## TiIrNi2Ge2 in P4mm
PET-OMat-S (machine-learned potential) results
bulk modulus: 178 GPa

## monoclinic scandium oxide, at a pressure of 1.5 GPa
r2SCAN results
volume: 11.0 Å³/atom
expt.: Sc2O3 (Ia-3) at ambient pressure: volume 11.89 Å³/atom (296 K, diffraction)

## monoclinic Fe₂MnRh₆Ti₃ in #12
PET-OMat-S (machine-learned potential) results
remark: not the ground state
formation energy: -0.51 eV/atom

## K2Ag2CuPdS4 in Cm
r2SCAN results
computed band gap: 0.00 eV

## NiAu2 in Cmmm
LDA results
remark: doubtful: it includes the strain energy of another functional's geometry
formation energy: 0.13 eV/atom

## orthorhombic silver dicyanamide in #62, at a pressure of 6 GPa
LDA results
computed smallest direct gap: 3.071 eV

## monoclinic Mg₄SrO₅ in #12, under biaxial strain of +4.5% in the (001) plane
rigid-ion Morse (force field) results
volume: 11.6 Å³/atom

## tetragonal Al₂NiCoIr₂Hf₂ in #115, -2% [100] uniaxial strain
SevenNet-l3i5 (machine-learned potential) results
energy relative to the unstrained cell: -0.809 meV/atom
uniaxial stress, positive in tension: -1.292 GPa

## FeGe2C6P6 in P-31m
HSE06 results
computed smallest direct gap: 1.466 eV

## monoclinic barium azide in #11
PBEsol results
lattice constant a: 5.420 Å
lattice constant b: 4.331 Å
lattice constant c: 9.533 Å
density: 3.330 g/cm³
mean distance to the nearest neighbour: 1.418 Å
β of the conventional cell: 99.32 °
expt.: a = 5.448, b = 4.399, c = 9.613 Å (single crystal, single-crystal X-ray diffraction, on the paper's own axes), density 3.22 g/cm³

## HfTi2C2 in P63/mmc
LDA results
remark: doubtful: it includes the strain energy of another functional's geometry
formation energy: -0.75 eV/atom

## tetragonal Co₂CrGe in #123, under biaxial strain of +1.6% in the (110) plane
PET-OMat-S (machine-learned potential) results
energy relative to the unstrained cell: 3.689 meV/atom
mean in-plane stress, positive in tension: 3.144 GPa